First-principles data

formula	space group	functional	volume [Å³/atom]	observed
L12 Pd₃Fe	-	GGA-PBEsol	14.1	-
WC-type tantalum(IV) carbide	-	PET-OMat-S (machine-learned potential)	11.6	TaC (Fm-3m): volume = 11.04 Å³/atom (diffraction)
MoIr	P-6m2	MACE-MPA-0 (machine-learned potential)	14.8	MoIr (Pmma): volume = 14.64 Å³/atom (diffraction)
Li₃ZnSn	R3m	SevenNet-0 (machine-learned potential)	17.0	-
mixed-valence perovskite CsAuCl₃	-	GGA-PBE	32.9	volume = 30.49 Å³/atom (diffraction)
AlIn2Ga3As6	P31m	PBE+D3	25.5	-
CoPt	Pmma	MACE-MPA-0 (machine-learned potential)	13.5	CoPt (P4/mmm): volume = 13.34 Å³/atom (diffraction)
Si₃C₅	P-43m	PET-OMat-S (machine-learned potential)	9.3	-